Calculations on SrSnSO6 (space group P312) with BEEF-vdW yield a volume of 13.4 Å³/atom.
With MS1, we obtain for hexagonal La2O3 (-1.5% axial strain in the [11-20] direction) a volume of 16.4 Å³/atom. Experiment gives unstrained La2O3 (Ia-3) a volume of 18.62 Å³/atom (diffraction).
Calculations on rhombohedral Ca2Zn3S4Te (space group R3m, No. 160) with DFT-r2SCAN yield a volume of 25.3 Å³/atom.
Calculations on monoclinic Rb2KInI4 (space group P2/m, No. 10) with DFT-r2SCAN yield a volume of 47.2 Å³/atom.
With DFT-r2SCAN, we obtain for trigonal Ge3Si2C (space group P3m1, No. 156) a volume of 18.2 Å³/atom.
With DFT (LDA), we obtain for tetragonal Al3BN2P2 (space group P-4m2, No. 115) a volume of 12.6 Å³/atom.
With r2SCAN+D3(BJ), we obtain for tetragonal La2InSi (space group P4/mmm, No. 123) a volume of 27.4 Å³/atom.
With AM05, we obtain for tetragonal RbZn4P2As (space group P4/mmm, No. 123) a volume of 20.8 Å³/atom.
Calculations on cubic HfNi4Au (space group F-43m, No. 216) with DFT-PBEsol yield a volume of 12.7 Å³/atom.
Calculations on Rh4Ni (space group I4/m) with MACE-MPA-0 (machine-learned potential) yield a volume of 13.6 Å³/atom.
With MS1, we obtain for TaCuAl (space group I4mm) a volume of 14.5 Å³/atom.
Calculations on trigonal HfSeTe (space group P3m1, No. 156) (P = 3 GPa) with rVV10 yield a volume of 26.4 Å³/atom.
Calculations on trigonal CuYSe2 (space group P3m1, No. 156) with DFT-r2SCAN yield a volume of 27.2 Å³/atom.
With PET-OMat-S (machine-learned potential), we obtain for rhombohedral MgCd2CuO4 (space group R3m, No. 160) a volume of 14.4 Å³/atom.
With DFT (LDA), we obtain for ScCu4Ga (space group F-43m) a volume of 13.0 Å³/atom.
With DFT-HSE06, we obtain for hexagonal NbWIr6 (space group P-6m2, No. 187) a volume of 14.4 Å³/atom.
Calculations on TiIrAl (space group P-62m) with DFT (LDA) yield a volume of 14.6 Å³/atom.
With DFT-r2SCAN, we obtain for tetragonal SrPdGa3 (space group I4mm, No. 107) a volume of 20.4 Å³/atom.
With HISS, we obtain for rhombohedral SrZn2Ga (space group R-3m, No. 166) a volume of 23.4 Å³/atom.
With CHGNet 0.3.0+D3(BJ) (machine-learned potential), we obtain for wurtzite ZnS (space group P63mc) (-1% biaxial strain in the (10-10) plane) a volume of 19.4 Å³/atom. As measured, unstrained ZnS (P63mc) has a volume of 19.81 Å³/atom (diffraction).
Calculations on rhombohedral Mg5ZnO6 (space group R32, No. 155) (+1% (0001) biaxial strain) with DFT-r2SCAN yield a volume of 11.1 Å³/atom.
With DFT-r2SCAN, we obtain for NbS (space group Pm-3m) a volume of 18.7 Å³/atom. In experiments on NbS (P-6m2), the volume is 15.55 Å³/atom (diffraction).
With DFT-PBEsol, we obtain for tetragonal LuSc3Zn2In2 (space group I4mm, No. 107) a volume of 20.3 Å³/atom.
Calculations on tetragonal TiMoRu3Co3 (space group P-4m2, No. 115) with DFT-r2SCAN yield a volume of 12.6 Å³/atom.
Calculations on B5N2P2As (space group I-4m2) (-1% uniaxial strain along [001]) with DFT-HSE06 yield a volume of 9.4 Å³/atom.
Calculations on trigonal NbW3TiC5 (space group P3m1, No. 156) with DFT-PBEsol yield a volume of 10.5 Å³/atom.
With DFT-PBEsol, we obtain for tetragonal Ta2Nb (space group P4/nmm, No. 129) a volume of 17.6 Å³/atom.
With DFT-r2SCAN, we obtain for tetragonal ordered Ba0.5Sr0.5W0.5Mo0.5O4 (space group I-4, No. 82) a volume of 15.7 Å³/atom.
With DFT (LDA), we obtain for monoclinic MgPb2SnSe4 (space group C2/m, No. 12) (P = 1 GPa) a volume of 24.7 Å³/atom.
With vdW-DF3-opt2, we obtain for trigonal NaHf2N3 (space group P-3m1, No. 164) (-0.5% (0001) biaxial strain) a volume of 12.5 Å³/atom.
With DFT-PBEsol, we obtain for tetragonal ZrTi5C6 (space group P4/mmm, No. 123) a volume of 10.4 Å³/atom.
Calculations on cubic Hf3Sb (space group Pm-3m, No. 221) with DFT (LDA) yield a volume of 20.2 Å³/atom.